Simulation summary

crystal  space group  case  method  result  experiment
MgIn2Se2Te2  P1  -  LDA  computed smallest valence-to-conduction band gap at the same k-point 0.936 eV  -
ScNbO4  #216  -  PBEsol  formation enthalpy -2.95 eV atom⁻¹  -
Cd5S2Se2Te  #119  -  Stillinger-Weber (force field)  minimum optical phonon frequency ω_min at the Γ point (imaginary modes negative) 53.21 cm-1  -
chalcopyrite ZnSiN2  -  -  SevenNet-l3i5 (machine-learned potential)  bulk elastic modulus 210 GPa  -
GaAl2N3  #44  under 6 GPa  HSE06+BSE  refractive index n at 589 nm with electron-hole interaction 2.280  GaAl2N3 (alloy, P63mc): refractive index 2.176 (film, in the basal plane, prism coupling at 632.8 nm)
delafossite AgAlO2  R-3m  -  AM05  computed smallest valence-to-conduction band gap at the same k-point 2.865 eV  -
Mn2Rh2BiSb  #115  -  PBEsol+DMFT  maximum PM-phase persistent d-shell moment 3.862 Bohr magnetons; largest instantaneous d-shell magnetic moment 3.968 Bohr magnetons  -
Ti2TaWC4  #10  -  PBEsol  D_calc 10.33 g/cm3; average nearest-neighbor distance 2.161 Å; a-axis length 5.314 Å; lattice parameter b 3.065 Å; c-axis lattice parameter 5.321 Å; β (conventional cell) 109.4 °  -
GaAl3P2Sb2  #8  -  PBEsol  V/N 24.3 Å³ per atom  -
CdGaBiTe  R3m  -  PBEsol  mean density of states in a window of roughly ±0.2 eV centred on E_F 0.043 states/eV per atom; Voigt–Reuss–Hill shear modulus 17.70 GPa; Hill-averaged Young's modulus 46.43 GPa; elastic stiffness coefficient c11 66.90 GPa; elastic stiffness coefficient c12 29.17 GPa; elastic stiffness coefficient c13 24.69 GPa  -
half-Heusler NbIrGe  -  -  GW (G0W0 from PBEsol)  computed smallest valence-to-conduction band gap at the same k-point 1.749 eV  -
Mg2Pd3Sb  #164  +2.4% biaxial strain parallel to (0001), zero out-of-plane strain  HSE06  mean density of states in a window of roughly ±0.2 eV centred on E_F 0.309 states/eV per atom; average in-plane normal stress (+ tensile, − compressive) 5.186 GPa  -
NiTe2  Pnnm  -  PET-OMat-S (machine-learned potential)  V/N 22.7 Å³ per atom  NiTe2 (P-3m1): volume 22.94 Å³/atom (diffraction)
V2Pd  #129  under 6 GPa  SCAN  computed VBM–CBM gap 0.00 eV  -
Bi4AsPSe3S  #8  -  SOGGA11  highest Γ-point phonon frequency of the simulation cell 338.4 cm-1  -
Ti2ZnNi3Al2  #115  -  r2SCAN  mean density of states in a window of roughly ±0.2 eV centred on E_F 0.534 states/eV per atom  -
InSb2Te  #2  -  PBEsol  formation enthalpy -0.09 eV atom⁻¹  -
Sc2Pd2HgAu  #38  -  r2SCAN+SOC  V/N 17.9 Å³ per atom  -
Mn2Pd3Cu  P4/mmm  -  PBEsol+DMFT  computed VBM–CBM gap 0.00 eV  -
ZrTaSi  #69  -  PET-OMAD-S (machine-learned potential)  bulk elastic modulus 153 GPa  -
GaAl3N3As  #156  -  HISS+SOC  mean density of states in a window of roughly ±0.2 eV centred on E_F 0.093 states/eV per atom  -
Zr2CuH2  I4/mmm  -  PBEsol  c-axis resistivity scaling figure of merit (ρ_0λ) 12.47 10⁻¹⁶ Ω m²  -
Ag2SiS3  #36  -  MS1  directional harmonic mean hole mass ⟨1/m_h*⟩⁻¹ 1.127 m₀  -
MgCd2Zn2O5  #160  -2% (10-10) biaxial strain  PBEsol  E_strain 5.356 meV/atom; average in-plane normal stress (+ tensile, − compressive) -3.151 GPa  -
TaNb3VN5  #156  -  PBEsol  bulk elastic modulus 342 GPa  -
LaFAt2  #160  -  HSE06+D3(BJ)  computed VBM–CBM gap 2.93 eV  -
Rb2NaAlH6  #225  -  r2SCAN  a-axis length 8.274 Å; D_calc 2.662 g/cm3; average nearest-neighbor distance 2.068 Å; average distance from Rb to its 12 nearest neighbors 2.940 Å  -
Rb2SCl4I2  #139  -  r2SCAN+D4  formation enthalpy -1.15 eV atom⁻¹  -
MgZn4O5  #82  -  mTASK  directional harmonic mean hole mass ⟨1/m_h*⟩⁻¹ 0.870 m₀  -
In2Al2NSb3  #115  -  r2SCAN  mean density of states in a window of roughly ±0.2 eV centred on E_F 0.087 states/eV per atom  -
GaN  #194  -  RPA@r2SCAN  formation enthalpy -0.01 eV atom⁻¹  GaN (P63mc): formation enthalpy -37.7 kcal/mol (N2 equilibrium pressure)
CaLa2GeN  #123  -  HISS  computed VBM–CBM gap 0.00 eV  -